Calculated properties

Al₆As₃InP₄ in R3m, rhombohedral, neutral H interstitial (Hᵢ), 42-atom supercell by AM05 → calculated largest gap near EF 1.417 eV, calculated HOMO-LUMO energy gap ΔEHL 0.000 eV
Co₂Ge₄NbNi₂W₃ in Pm, monoclinic by SevenNet-0 (machine-learned potential) → formation enthalpy -0.2 eV atom⁻¹
TiPdGe in P-6m2 by DFT (r2SCAN) → volume 15 Å³/atom; vs measured: TiPdGe (P-62m): volume 15.52 Å³/atom (293 K, diffraction)
MnFe3Co in I4mm by DFT (PBEsol) → D(E) averaged from about 0.4 eV below to about 0.4 eV above EF 1.018 states/eV per atom, spin polarization ratio near the Fermi energy 13.21 %, maximum local spin moment 2.610 μ_B
InGaAsSb in Cm, (010) surface, 6.5 Å film by DFT (r2SCAN) → surface energy σ 0.5 J m-2
cesium rhenium chloride (CsReCl₆), film, in (112̄0) orientation,, around 14 Å in thickness, indices relative to the ordered structure's axes, outermost Cl exchanged for F by DFT (PBEsol) → mean nearest-neighbour distance 2.390 Å, thickness d from the bottommost to the topmost atom 12.25 Å, dNN between a substituted site and the rest of the film 1.893 Å
C₄Hf₅N₂Ta in P3̄m1, trigonal, Zr-on-Hf substitution (Zr_Hf) (site 3 of 3), 1/15 substitution by DFT (r2SCAN) → substitution energy E_sub 0.0 eV
CMoS in Cmc2₁, orthorhombic, Cl-on-S substitution (Cl_S), 1/12 substitution by BLYP → D(E) averaged from about 0.4 eV below to about 0.4 eV above EF 0.239 states/eV per atom
alpha-Ta2C in P-3m1, Ir substituting for Ta, 16.7% Ir by hybrid DFT (HSE06) → D(E) averaged from about 0.4 eV below to about 0.4 eV above EF 0.357 states/eV per atom
Be2SeTe in I-42d by rSCAN → volume 20 Å³/atom
Mg-Ru-Ga compound MgRuGa in I4mm, tetragonal, (110) slab, 9.0 Å thick layer by HSEsol+SOC (remark: doubtful: it includes the strain energy of another functional's geometry) → surface energy σ 1.8 J m-2
nickel tin selenide (Ni₆SnSe₂) in Cm, monoclinic, In-on-Sn substitution (In_Sn), 1/4 substitution by DFT (r2SCAN) → substitution energy E_sub 0.2 eV